{"compound": "BaSrPdAg", "space_group": "Amm2", "method": "MS1", "volume per atom [Å3/atom]": 32}
{"compound": "orthorhombic SiS2", "space_group": "Ibam", "method": "HSE06+D3", "volume per atom [Å3/atom]": 26, "measured": "volume 24.65 Å³/atom (diffraction)"}
{"compound": "Hg4SnSe5", "space_group": "I4/mmm", "method": "r²SCAN+SOC", "volume per atom [Å3/atom]": 24}
{"compound": "Ba₃La₄O₉", "space_group": "R3, no. 146", "method": "MACE-MPA-0 (machine-learned potential)", "volume per atom [Å3/atom]": 20}
{"compound": "Se₆TaTe₂Ti₃", "space_group": "P2/m, no. 10", "method": "rev-vdW-DF2", "volume per atom [Å3/atom]": 24}
{"compound": "F₂O₆P₂Ti", "space_group": "P-3m1, no. 164", "system": "under biaxial strain of +0.75% in the (0001) plane", "method": "optB88-vdW", "remark": "doubtful: it relaxed to a cell whose proportions differ from the given one's by over 8%", "volume per atom [Å3/atom]": 12}
{"compound": "Cu₃GaIn₂Te₆", "space_group": "Cm, no. 8", "method": "HSE06", "volume per atom [Å3/atom]": 30}
{"compound": "Cu₃Pt₂", "space_group": "C2/m, no. 12", "method": "PBEsol", "volume per atom [Å3/atom]": 13}